We ran SCAN+rVV10 on NbBTe (space group R-3m, no. 166) and found that its average DOS within approximately ±0.2 eV of the Fermi level is 0.170 states/eV per atom. When Ca2Pd3Sb (space group R-3m, no. 166) is calculated with MACE-MPA-0 (machine-learned potential), the average volume per atom is 20.5 Å³/atom. We ran PBEsol on ordered Ba0.5Ca0.5Se3 (space group Amm2, no. 38) (remark: doubtful: the cell and its end members may not have kept one structure) and found that its BaSe3–CaSe3 mixing energy (Cmcm endmembers as reference) is 24.53 meV per atom. We ran r2SCAN+rVV10 on Au2AgSn (space group P4/mmm) and found that its calculated Eg is 0.00 eV. When ordered Ga0.75Al0.25P0.25As0.75 (space group Amm2, no. 38) (+0.75% equibiaxial strain in (001)) is calculated with HSE06, the longest Ga bond length in the first coordination shell is 2.472 angstrom and the lattice strain Δd/d0 of the (001) planes is -0.663 %. When TlAu2Sb (space group Pm) is calculated with SevenNet-0 (machine-learned potential), the E_f is -0.06 eV per atom. When HSbS2 (space group C2/m, no. 12) (+2.4% equibiaxial strain in (010)) is calculated with BEEF-vdW, the average volume per atom is 25.2 Å³/atom. We ran r2SCAN on SnSe2 (space group Fdd2, no. 43) (remark: without LO-TO splitting) and found that its maximum zone-center phonon frequency (no LO-TO splitting) is 262 cm-1. We ran r2SCAN on wolframite-type GaNbO4 and found that its E_f is -2.57 eV per atom. When Pt2AuZn (space group Pmm2, no. 25) is calculated with SevenNet-0 (machine-learned potential), the average volume per atom is 15.8 Å³/atom. Experimentally, SiO2 (P3121) has a volume of 12.58 Å³/atom (diffraction). When SiO2 (space group C2/m) is calculated with r2SCAN0, the average volume per atom is 8.0 Å³/atom. When chalcopyrite BeGeN2 (+0.8% equibiaxial strain in (100)) is calculated with PBEsol, the E_strained − E_unstrained is 1.053 meV per atom and the average in-plane normal stress (+ tensile, − compressive) is 2.674 GPa. When ordered In0.25Al0.75P0.5As0.5 (space group Pmm2, no. 25) (in the GaAl3P2As2 lattice) is calculated with HSE06, the calculated minimum direct energy gap is 1.989 eV. When V2Nb2CN3 (space group P4mm, no. 99) (in the Ti2Nb2CN3 lattice) is calculated with PBEsol, the average DOS within approximately ±0.2 eV of the Fermi level is 0.740 states/eV per atom. We ran r2SCAN+rVV10 on Mn2CoAl (space group F-43m, no. 216) (remark: doubtful: the run may have ended in a false, metastable or unconverged electronic or spin state) and found that its largest on-site spin moment is 3.658 Bohr magnetons. When Ga3Al2N4P (space group Cm, no. 8) is calculated with PBEsol, the E_f is -0.75 eV per atom.